Simulation summary

* Li2SiS3 in Cc: r2SCAN+D3(BJ) heat of formation -1.27 eV atom⁻¹
* NaLiNb2O6 in R3: HSE06+BSE electron–hole binding energy of the lowest direct excitonic state 1.260 eV, lowest dipole-allowed exciton energy 4.580 eV, n at 589 nm including e–h interaction 2.164
* Rb2Ag2HfS4 in C222: TPSS (remark: doubtful: it includes the strain energy of another functional's geometry) heat of formation -1.03 eV atom⁻¹
* MnCu4In in F-43m: PBEsol+DMFT calculated band-gap energy 0.00 eV
* ordered AuIn0.5Al0.5SSe in P1: HSE06 mass density 6.276 g/cm3, average nearest-neighbour interatomic distance 2.361 Å, a-axis lattice constant 6.018 Å, unit cell dimension b 6.177 Å, c 6.861 Å, average nearest-neighbor distance at the 4-coordinate Au site 2.707 Å
* cesium tellurate in I4/mmm, on the lattice of Rb2TeO4: HSE06 (remark: doubtful: two programs disagree under PBEsol) calculated band-gap energy 2.97 eV
* chalcopyrite CuBS2, -1% uniaxial strain along [110]: LDA calculated band-gap energy 1.67 eV [measured: CuBS2 (I-42d): optical gap 3.61 eV (at an unstated temperature, by diffuse reflectance, on a powder)]
* ordered In0.25Al0.75As0.25Sb0.75 in Cm, +2% biaxial strain in the (001) plane: r2SCAN volume 29.7 Å^3/atom
* Sn7Ge6PbSi2 in Pm: GFN1-xTB (tight binding) volume 28.6 Å^3/atom
* wurtzite cadmium selenide, +2% uniaxial strain along [1-100]: evGW@r2SCAN calculated lowest direct bandgap 1.596 eV [measured: unstrained CdSe (hexagonal, P63mc): band gap 1.74 eV]
* ordered Mg0.25Cd0.75S in I-42m: PBEsol (remark: without LO-TO splitting) top zone-centre optical mode 339 cm-1
* cesium titanium iodide double perovskite: HSE06 calculated lowest direct bandgap 1.975 eV
* Bi2O2S in P-3m1, -1% biaxial strain in the (0001) plane: HSE06 (remark: without LO-TO splitting) top zone-centre optical mode 391 cm-1
* ordered Sn0.5Si0.25Ge0.25O2 in I-4m2: LDA harmonic average of the effective mass of holes over crystal directions 2.501 mₑ, GH 78.15 GPa, aggregate Young's modulus Y (VRH) 207.7 GPa, stiffness matrix element C11 354.6 GPa, stiffness matrix element C12 69.59 GPa
* LiLaTe2 in R-3m: r2SCAN-L heat of formation -1.54 eV atom⁻¹
* Au3Sn6BiSb2 in C2/m, -1.5% uniaxial strain along [001]: HSE06 volume 25.9 Å^3/atom
* KGeO6I in P312: r2SCAN a-axis lattice constant 5.028 Å, c 6.048 Å, mass density 4.197 g/cm3, average nearest-neighbour interatomic distance 1.987 Å, minimum first-shell distance around Ge 1.905 Å, maximum distance from Ge to its first-shell neighbors 1.905 Å
* Co2PdPt5 in I4/mmm: r2SCAN+rVV10 magnetic moment 0.77 μB per atom
* Mg2CuSi2 in P4/mbm: HSE06 DOS within ~0.2 eV of EF 0.342 states/eV per atom
* rhombohedral bismuth ferrite in R3c, -3% biaxial strain in the (0001) plane: LDA+U magnetic moment 0.00 μB per atom [measured: BiFeO3 (perovskite): saturation moment per atom 0.01 μB (in a saturating field, 5 K, weak ferromagnetism of canted antiferromagnet, epitaxial film, SQUID magnetometry)]
* HfRh2Pt in P4/mmm, on the lattice of HfRh2Ni: r2SCAN DOS within ~0.2 eV of EF 0.532 states/eV per atom, avg. Fermi velocity vF 5.559 10⁵ m/s
* SrAgSi in P6_3/mmc: PET-OMat-S (machine-learned potential) heat of formation -0.33 eV atom⁻¹
* MAX-phase Mo2GaC: PBEsol phonon resistivity ρph perpendicular to c at room temperature 20.68 μΩ cm, c-axis resistivity due to electron-phonon scattering at room temperature 57.32 μΩ cm, e-ph coupling constant 0.722, electronic MFP λe (T = 300 K) 3.756 nm
* KCu2BiCl6 in R-3: TM (remark: doubtful) harmonic average of the effective mass of holes over crystal directions 2.969 mₑ